Calculated properties

Within PET-MAD-S 1.6 (machine-learned potential), SnPbSi2P2As2 (space group Cm) (remark: doubtful: it relaxed to a cell whose proportions differ from the given one's by over 8%) is found to have an enthalpy of formation of 0.06 eV per atom.

Within DFT (LDA), α-molybdenum(VI) oxide (space group Pnma) (uniaxial strain ∥ [100]: +2%) is found to have a volume of 12.1 Å³ per atom. Experiment gives unstrained MoO3 (Pnma) a volume of 12.68 Å³/atom (293 K, diffraction).

Within optB88-vdW, a sheet of WTiSe4 is found to have a WF of 5.70 eV.

Within DFT-r2SCAN, alpha-iron(III) oxide is found to have a total magnetic moment per atom of 0.00 Bohr magnetons per atom. Experimentally, it has a saturation moment per atom of 0.002 μB (α (hematite), in a saturating field, along perpendicular to [111], weak ferromagnetic moment of canted antiferromagnet).

fluorite-type chromium dihydride was studied in DFT-PBEsol (remark: not the ground state), where its density equals 5.402 g cm⁻³, its avg. NN distance r_NN equals 1.754 Å, its lattice constant a equals 4.050 Å and its average distance from the Cr site to its 8 nearest neighbors equals 1.754 Å.

TaIrCo2 (space group P4/mmm) was studied in DFT-PBE, where its volume equals 13.1 Å³ per atom.

GaYBN3 (space group Cmcm) was studied in rev-vdW-DF2, where its volume equals 11.4 Å³ per atom.

Within PBE+D3, In2GaN2As (space group P3m1) (uniaxial strain ∥ [0001]: +2%) is found to have an energy relative to the unstrained structure of 3.608 meV/atom and a stress along the uniaxial loading direction (positive for tension) of 2.939 GPa.